First-principles data

Compound	Symmetry	Case	Theory	Remark	Result	experiment
Mg₅Y₃ intermetallic	I4/mmm, tetragonal	-	DFT-HSE06	-	ΔEf -0.12 eV per atom	-
cesium lithium zirconium fluoride CsLiZrF₆	P312, trigonal	+3% biaxial strain in the (0001) plane	DFT-PBEsol	-	atomic volume 19.1 Å3/atom	-
VNi intermetallic	P4/mmm, tetragonal	-	WC	-	ΔEf -0.21 eV per atom	-
La₂RhIn₈ intermetallic	P4/mmm, tetragonal	-	DFT-PBEsol	-	D(E) averaged from about 0.4 eV below to about 0.4 eV above EF 0.412 states/eV per atom	-
titanium molybdenum tantalum sulfide TiMo₂TaS₈	P-6m2, hexagonal	-	DFT (LDA)	doubtful: it includes the strain energy of another functional's geometry	ΔEf -1.26 eV per atom	-
Kr	Fm-3m, cubic	-	DFT (LDA)	-	isotropic Poisson ratio (VRH) 0.297	-
chromium iron sulfide CrFe₃S₄	P-43m, cubic	-	MACE-MPA-0 (machine-learned potential)	-	modulus of rigidity (Hill average) 12.82 GPa; Hill Young's modulus EH 34.97 GPa; second-order elastic constant C11 101.7 GPa; second-order elastic constant C12 13.33 GPa; second-order elastic constant C44 3.65 GPa; isotropic Poisson ratio (VRH) 0.364	-
Ag2CuInS4	Aem2	-	DFT-PBEsol	-	atomic volume 21.3 Å3/atom	-
cesium platinum fluoride Cs₂PtF₆	P-3m1, trigonal	+2.25% shear strain between [1-100] and [11-20]	DFT-r2SCAN	-	E(ε) − E(0) 0.408 meV/atom; shearing stress (τ) 0.317 GPa	-
Mn₃S₂Te	P6₃mc, hexagonal	on the lattice of Mg3S2Te	PBEsol+DMFT	-	long-time d-shell moment in the paramagnet (maximum over sites) 4.829 μ_B; maximum instantaneous local moment of a d shell 4.846 μ_B	-
barium lanthanum telluride BaLa₅Te₈	I-4, tetragonal	-	WC	-	D(E) averaged from about 0.4 eV below to about 0.4 eV above EF 0.729 states/eV per atom	-
V2Ni5Pd5	Pmmm	on the lattice of Nb2Ni5Pd5	DFT-r2SCAN	doubtful	mean NN distance 2.603 Å; average distance from the V site to its 12 nearest neighbors 2.647 Å	-
Ba₂CoAu intermetallic	R3m, rhombohedral	-	DFT-PBEsol	-	magnetization M 0.14 μB/atom	-
Mg4La2AuAg	Amm2	Amm2 order with 44% unlike pairs	PET-OMat-S (machine-learned potential)	-	S-wave velocity of the polycrystalline material 1.953 km/s; θD from elastic constants 222.0 K	-
GeSe₂	Fdd2, orthorhombic	+1.2% biaxial strain in the (100) plane	DFT-r2SCAN	-	atomic volume 30.9 Å3/atom	-
vanadium cobalt nickel silicide V₄CoNi₃Si₄	Pmm2, orthorhombic	at 2 GPa	DFT-PBEsol	-	calculated VBM–CBM gap 0.00 eV	-
Hf₆PtSn intermetallic	P3, trigonal	-	DFT-r2SCAN	-	atomic volume 20.4 Å3/atom	-
tantalum tin telluride Ta₂SnTe₆	C2/m, monoclinic	-	rVV10	-	D_calc 7.626 g/cc; mean NN distance 2.862 Å; a-axis lattice constant 18.00 Å; lattice parameter b 3.809 Å; c 8.166 Å; conventional unit-cell parameter β 104.3 deg	-
sodium lutetium chloride Na₃LuCl₆	R3, rhombohedral	-	DFT-HSE06	-	a-axis lattice constant 6.962 Å; c 18.73 Å; D_calc 2.893 g/cc; mean NN distance 2.656 Å	-
Heusler GaFe₂Ti	-	-	DFT-PBEsol	-	atomic volume 11.9 Å3/atom	volume = 12.54 Å³/atom (diffraction)
iron selenide Fe₃Se	Cmcm, orthorhombic	-	DFT-r2SCAN	-	ΔEf 0.10 eV per atom	-
GaLiGeO₄	I-4, tetragonal	-	PBEsol+D3	doubtful	mh* (harmonic average over directions) 4.171 m_e	-
UPSe	P4/nmm	-	DFT-PBEsol	-	a-axis lattice constant 3.826 Å; c 8.092 Å; D_calc 9.755 g/cc; mean NN distance 2.791 Å; shortest U–neighbor distance in the first coordination shell 2.834 Å; longest center-to-vertex distance in the U coordination polyhedron 3.034 Å	a = 3.951, c = 8.185 Å (diffraction)
cadmium zirconium oxide CdZr₃O	Cmcm, orthorhombic	-	DFT-r2SCAN	-	ΔEf -1.23 eV per atom	-